DFT results

Ba2ReO4 (space group I4/mmm); r2SCAN; maximum magnetic moment on an individual atom: 1.23 μ_B; volume magnetization μ_0M: 0.00 T; energy of the lowest non-ferromagnetic order relative to the ferromagnetic state: -370 meV per magnetic atom
yttrium monotelluride (space group P6_3/mmc); PBE; average volume per atom: 29.7 Å³/atom [measured: YTe (Fm-3m): volume 28.57 Å³/atom (diffraction)]
Rb2AgBiI6 (space group P-3); r2SCAN+rVV10; density ρ: 5.00 g/cm3; ΔE vs. competing phases: 23 meV per atom; atomization energy per atom: 2.55 eV atom⁻¹
BaSr2ScSe4Cl (space group I4/mcm); PBE; total magnetic moment per atom: 0.00 μ_B/atom
Zr2Te3Cl4 (space group P1); r2SCAN+rVV10; total magnetic moment per atom: 0.00 μ_B/atom
Mn3Cr2O8 (space group R-3m); the learned potential PET-OMATPES; relative energy ΔE of the lowest-energy competitor found (crystal = 0, energies and relaxed geometries from the same ML force field): -153 meV per atom
ScPt5Ge (space group P4/mmm); r2SCAN; density ρ: 16.09 g/cm3; ΔE vs. competing phases: -52 meV per atom; atomization energy per atom: 6.06 eV atom⁻¹; density of states at the Fermi level: 0.30 per eV per atom
CoRuO4 (space group I41md); r2SCAN (remark: the magnetic order is undecided); maximum magnetic moment on an individual atom: 0.29 μ_B; volume magnetization μ_0M: 0.16 T; absolute spin polarisation at the Fermi level: 5 %; energy of the lowest non-ferromagnetic order relative to the ferromagnetic state: 0.0 meV per magnetic atom
RbCaBr3 (space group Pnma); PBE; total magnetic moment per atom: 0.00 μ_B/atom
TiO(OH) (space group Pmn2_1); r2SCAN+U; average volume per atom: 8.8 Å³/atom
perovskite YTiO3 (space group Pnma); PBE; density ρ: 5.26 g/cm3; ΔE vs. competing phases: 56 meV per atom; atomization energy per atom: 6.97 eV atom⁻¹; density of states at the Fermi level: 0.28 per eV per atom
eta2-CuAl; r2SCAN; E_form: -0.24 eV atom⁻¹ [measured: formation enthalpy -9.8 kcal/mol (298 K)]
NaAu (space group Fm-3m); PBE; calculated E_g: 1.11 eV
Ac2SeS2 (space group Pnma); r2SCAN+D4; average volume per atom: 28.4 Å³/atom
Li6CS (space group P4/mmm); r2SCAN+rVV10; average volume per atom: 10.7 Å³/atom
SnCl2 (space group P21/c); r2SCAN; total magnetic moment per atom: 0.00 μ_B/atom
KSrAlH6 (space group F-43m); r2SCAN; average volume per atom: 12.4 Å³/atom
lutetium oxide bromide (space group P4/nmm); r2SCAN; high-frequency dielectric constant ε_∞ (r2SCAN): 4.02
HfTaSi (space group P-62m); r2SCAN; average volume per atom: 17.5 Å³/atom
PdSnF8 (space group C2); r2SCAN; total magnetic moment per atom: 0.00 μ_B/atom
LiGaGe (space group P6_3mc); r2SCAN; total magnetic moment per atom: 0.00 μ_B/atom
PtCdPb (space group Pnma); r2SCAN; total magnetic moment per atom: 0.00 μ_B/atom
Lu3Zn2F13 (space group C2/m); PBE; total magnetic moment per atom: 0.00 μ_B/atom
RhIrIn2 (space group P4/mmm); PBE; total magnetic moment per atom: 0.00 μ_B/atom
La2TeI2 (space group R-3m); r2SCAN+D4; density ρ: 5.58 g/cm3; ΔE vs. competing phases: -8 meV per atom; density of states at the Fermi level: 0.51 per eV per atom
CrOsCu (space group P-3m1); PBE; average volume per atom: 12.9 Å³/atom
Ra2BaI6 (space group I4/mmm); r2SCAN+rVV10; average volume per atom: 48.7 Å³/atom
K2NaYBi2 (space group P-4m2); r2SCAN+rVV10; calculated E_g: 1.42 eV
LiBePO4 (space group R3); r2SCAN0; total magnetic moment per atom: 0.00 μ_B/atom
LaMoO3 (space group R-3c); r2SCAN+U; density ρ: 7.01 g/cm3; ΔE vs. competing phases: 27 meV per atom
Fe4Pd3H3 (space group R3); r2SCAN; maximum magnetic moment on an individual atom: 2.95 μ_B; volume magnetization μ_0M: 1.42 T; absolute spin polarisation at the Fermi level: 63 %; energy of the lowest non-ferromagnetic order relative to the ferromagnetic state: 33 meV per magnetic atom
Ag2NiPdF6 (space group R-3); r2SCAN; total magnetic moment per atom: 0.00 μ_B/atom